First-principles data

Crystal & Symmetry & Case & Theory & Remark & Result & measured \\
\hline
Sn3CaO4 & Cm & under 2 GPa & B3LYP & - & calculated E_g (direct) 2.223 eV & - \\
Cs2S3 & Cmc21 & -2% (010) biaxial strain & DFT-HSE06 & - & calculated E_g (direct) 2.516 eV & - \\
RbCs5Br6 & P2/m & - & DFT-HSE06 & - & calculated E_g (direct) 5.394 eV & - \\
K2NaAsCl6 & Fm-3m & - & GW (G0W0 from PBE) & - & calculated E_g (direct) 5.144 eV & - \\
GaAlN2 & P3m1 & - & PBEsol0 & - & calculated E_g (direct) 4.796 eV & - \\
FeSi-type RuSi & P213 & at 4.5 GPa & GW (G0W0 from PBE) & doubtful: the step to a band edge, which was taken from another method's bands, may not hold here & calculated E_g (direct) 0.437 eV & RuSi (P213) at ambient pressure: band gap 0.31 eV (activated resistivity) \\
AlGaO3 & R32 & - & HSE06@PBE & - & calculated E_g (direct) 5.956 eV & AlGaO3 (alloy, R-3c): band gap 6.45 eV (film, XPS energy-loss onset) \\
CaZn2P2 & P-3m1 & - & PBEsol0 & - & calculated E_g (direct) 2.393 eV & - \\
Cs2InGaSe4 & I-42m & - & PBE0 & - & calculated E_g (direct) 3.577 eV & - \\
CsTlPb2F6 & R3 & -1% biaxial strain in the (0001) plane & PBE0@PBE & - & calculated E_g (direct) 5.726 eV & - \\
Ta2O5 & Cmmm & - & optB86b-vdW & - & calculated E_g (direct) 2.792 eV & Ta2O5 (Amm2): band gap 4.0 eV (powder, diffuse reflectance) \\
SnGeSi6 & Cm & - & vdW-DF-cx & - & calculated E_g (direct) 0.621 eV & - \\
Mn2La2O3Se2 & I4/mmm & - & HSE03 & - & calculated E_g (direct) 2.783 eV; highest spin moment of any atom 4.007 μB & ordered moment 4.147 μB (for Mn, 6 K, neutron powder diffraction) \\
Li3K3PAs & R3m & - & DFT-PBEsol & - & calculated E_g (direct) 1.224 eV & - \\
Sn2ZrBa3O9 & Cmmm & - & DFT-PBEsol & - & calculated E_g (direct) 2.055 eV & - \\
HfO2 & P42/nmc & -2.4% (001) biaxial strain & HSE06@PBE & - & calculated E_g (direct) 6.579 eV & unstrained HfO2 (monoclinic, P21/c): smallest direct gap 5.61 eV (powder, 300 K, diffuse reflectance) \\
Pt3S2Se4 & C2/m & -2.4% (001) biaxial strain & PBE0 & - & calculated E_g (direct) 0.625 eV & - \\
SiO2 & Ima2 & (001) biaxial strain, ε_∥ = +2%, ε_⊥ = 0 & WC & - & calculated E_g (direct) 6.645 eV & unstrained SiO2 (P42/mnm): optical gap 8.75 eV (single crystal, 290 K, optical absorption threshold) \\
GaAlAsBi & I212121 & on the lattice of GaAlAsSb & DFT-r2SCAN & - & calculated E_g (direct) 0.590 eV & - \\
BiSbI6 & R3 & - & HSE06@PBE & - & calculated E_g (direct) 2.737 eV & - \\
GaBi2ScO6 & R-3 & -3% (0001) biaxial strain & DFT-HSE06 & - & calculated E_g (direct) 3.713 eV & - \\
ZnCd4SeS4 & Cm & uniaxial strain ∥ [010]: -2.4% & BLYP & - & calculated E_g (direct) 0.769 eV & - \\
GeSi2N4 & Cc & -0.5% (010) biaxial strain & DFT-PBE & - & calculated E_g (direct) 3.276 eV & - \\
Zr3GeO8 & Amm2 & - & DFT-PBEsol & - & calculated E_g (direct) 2.508 eV & - \\
AlB3N4 & Pmm2 & - & DFT (LDA) & - & calculated E_g (direct) 2.686 eV & - \\
fluorite CdF2 & - & (111) biaxial strain, ε_∥ = +2.4%, ε_⊥ = 0 & HSE06@PBE & - & calculated E_g (direct) 5.330 eV & unstrained CdF2 (Fm-3m): smallest direct gap 8.7 eV \\
tetragonal perovskite TiPbO3 & - & -3.6% (001) biaxial strain & GW (G0W0 from PBE) & - & calculated E_g (direct) 4.265 eV & - \\
Cu2InGaS4 & I-4 & - & HSEsol & - & calculated E_g (direct) 1.634 eV & - \\
CuAu-I ordered InGaAs2 & P-4m2 & at 6 GPa & DFT-HSE06 & - & calculated E_g (direct) 1.251 eV & Ga0.5In0.5As (alloy, F-43m): band gap 0.72 eV (polycrystal, 300 K, direct, n = 5e16 to 2.5e18 cm-3, photoconductivity) \\
cotunnite-type CaH2 & Pnma & - & HSE06@PBE & - & calculated E_g (direct) 5.013 eV & - \\
Pb2SiN2Cl2 & C2/m & at 6 GPa & HSE06@PBE & - & calculated E_g (direct) 3.323 eV & - \\
Ta2SrBa3O9 & P-3m1 & -4.5% (0001) biaxial strain & DFT-PBEsol & - & calculated E_g (direct) 3.252 eV & - \\